First-principles data

formula & space group & system & method & result & lab value \\
\hline
Nb2O5 & I4/mmm & - & r2SCAN+rVV10 & cell volume per atom 18.8 Å³ per atom & Nb2O5 (C2/c): volume 11.91 Å³/atom (diffraction) \\
Cu2O & Pn-3m & +2.25% shear strain between [001] and [110] & revPBE & strain energy per atom 0.224 meV/atom; shear stress 0.103 GPa & - \\
rhombohedral Ti$_2$MnCdO$_6$ & R$\bar{3}$ & R-3 order with 100% unlike pairs & RPBE & cell volume per atom 12.0 Å³ per atom & - \\
rhombohedral Ta$_3$TiN$_4$ & R$\bar{3}$m & at 2 GPa & PBE & density of states within about 0.2 eV of the Fermi energy 0.443 states/eV per atom & - \\